First-principles data

GeSiO4 in Cmmm, No. 65 was studied in GW (G0W0 from r2SCAN), where its computed minimum direct band gap equals 6.134 eV.
Within rMS-RPBEl, the (001) surface of Sr2Pd2In3 in C2/m (20.9 Å film) is found to have a D(E) averaged from about 0.2 eV below to about 0.2 eV above EF of 0.502 states/eV per atom.
Within BEEF-vdW, an indium dopant on an aluminum site in CuGa4Al in I4/mcm, No. 140 (1-in-4 replacement) is found to have a D(E) averaged from about 0.4 eV below to about 0.4 eV above EF of 0.319 states/eV per atom.
Within DFT (r2SCAN), the (10-10) surface of Pd5Ni in R32 (6.7 Å film) is found to have an E_surf of 1.66 J/m2.
Y3Co2 in P-3m1, No. 164 was studied in DFT (LDA), where its D(E) averaged from about 0.2 eV below to about 0.2 eV above EF equals 0.648 states/eV per atom.
A (110)-oriented surface of AuIn8 in I4/mmm, No. 139 (13.9 Å thick film) was studied in hybrid DFT (HSE06), where its computed bandgap equals 0.00 eV.
Within MACE-MPA-0 (machine-learned potential), Nb substituting for Hf in HfRhCuAl in F-43m (1 in 8) is found to have a substitutional energy of 0.72 eV.
Within MACE-MPA-0 (machine-learned potential), Hf substituting for Ti (6-fold site) in Ti3Nb3Si4 in Amm2 (1 in 9) is found to have a substitutional energy of 0.03 eV.
Cs substituting for Ba (site 1 of 2) in BaTiO3 in C2221 (1 in 6) was studied in SOGGA (remark: doubtful: it includes the strain energy of another functional's geometry), where its substitutional energy equals 5.35 eV.
Experimentally, SrAu2Ge2 (I4/mmm) has a volume of 21.05 Å³/atom (diffraction). SrAu2Ge2 in P4/nmm, No. 129 was studied in PET-OMat-S (machine-learned potential), where its V/N equals 22.3 Å^3/atom.
KTlTe2 in I4/mcm was studied in vdW-DF3-opt1, where its G_VRH equals 13.79 GPa, its modulus of elasticity (Hill average) equals 33.94 GPa, its elastic stiffness constant C11 equals 35.05 GPa, its elastic stiffness constant C12 equals 14.90 GPa, its elastic stiffness constant C13 equals 11.22 GPa and its elastic stiffness constant C33 equals 44.66 GPa.
NbNi2Si2 in I4/mmm was studied in DFT (r2SCAN), where its unit-cell parameter a equals 3.587 Å and its unit-cell edge length c equals 9.919 Å.
Within hybrid DFT (HSE06), a (110) film of V5Cr3 (roughly 8 Å in thickness, outermost Cr sites occupied by Fe) is found to have a workfunction of 4.54 eV.
Sb substituting for Bi in BiInMn2O6 in R3 (1 in 4) was studied in DFT-PBEsol (remark: doubtful: the moment doesn't fit the electron count, so bands are partly filled on this k-mesh), where its total spin moment ms of the cell equals 33.87 Bohr magnetons and its maximum local spin moment equals 3.924 Bohr magnetons.
Within DFT (r2SCAN), Cu2ZnGeSTe3 in Cm, No. 8 is found to have a D(E) averaged from about 0.4 eV below to about 0.4 eV above EF of 0.109 states/eV per atom.
Cu4LaSb3O4S2Se2 in I4mm, No. 107 was studied in DFT-PBEsol (remark: doubtful: the gap is so narrow that the bands may be inverted), where its hole effective mass mh* harmonically averaged over directions equals 0.563 m_e.
Within DFT-PBEsol, YZr2N3 in I4/mmm, No. 139 is found to have a V/N of 12.5 Å^3/atom.
The (10-10) surface of Hf3N in R-3c (8.0 Å film) was studied in DFT (r2SCAN), where its workfunction equals 3.19 eV.
Within optB88-vdW, a sheet of Hf4SSe6Te in Cm, No. 8 (N = 2 layers) (remark: doubtful) is found to have an electron affinity of 5.16 eV.
A bismuth dopant on a copper site in chalcopyrite CuGaTe2 (1-in-8 replacement) was studied in DFT (r2SCAN), where its unit-cell parameter a equals 6.129 Å, its unit-cell edge length c equals 12.27 Å, its avg. dopant–NN distance (4 neighbors) equals 3.041 Å and its lattice volume change on a per-atom basis equals 5.408 %.
A neutral vacancy on the platinum sublattice (next to 6 Ir and 6 Pt) in Ir4Pt5 in I4/mmm, No. 139 (27 atoms per supercell) was studied in DFT (r2SCAN), where its mean outward relaxation of the nearest neighbours around the defect equals -0.078 Å and its largest displacement of a host atom equals 0.140 Å.
Within DFT (LDA), a (110)-oriented surface of RuO2 in C2/m, No. 12 (9.0 Å thick film) (remark: doubtful: it includes the strain energy of another functional's geometry) is found to have an E_surf of 2.07 J/m2.
The (110) surface of NaCaCoH6 in F-43m (7.3 Å film) was studied in TASK, where its electron affinity equals 1.95 eV.
A (101)-oriented surface of L10 NbIr (11.4 Å thick film) was studied in hybrid DFT (HSE06) (remark: doubtful: the cells may differ in a second way, such as a distortion that only some of them made, so their differences needn't come from the stated change), where its D(E) averaged from about 0.2 eV below to about 0.2 eV above EF equals 0.467 states/eV per atom.